C2H6N10S2 in P-1, triclinic; PBEsol+D3; heat of formation -0.19 eV per atom
KRhBr6 in R-3, rhombohedral; BEEF-vdW; heat of formation -0.74 eV per atom
Sc4Co2NiZn in R-3m, rhombohedral; MACE-MPA-0 (machine-learned potential); heat of formation -0.38 eV per atom
BiTe in P63/mmc, hexagonal; optB86b-vdW (remark: doubtful: it includes the strain energy of another functional's geometry); heat of formation -0.03 eV per atom; vs observed: BiTe (P-3m1): formation enthalpy = -34 kJ/mol, or -0.1762 eV/atom (298 K, EMF of concentration cells)
Cu2AlGaO4 in P-6m2, hexagonal; HSE06; heat of formation -1.80 eV per atom
GdAg2In in P4/mmm, tetragonal, P4/mmm order with 67% unlike pairs; PET-OMat-S (machine-learned potential); heat of formation -0.23 eV per atom
Nb3W2Mo4 in P-3m1, trigonal; r²SCAN-L; heat of formation -0.10 eV per atom
ScPt2Ag in P4/mmm, tetragonal; PBEsol; heat of formation -0.83 eV per atom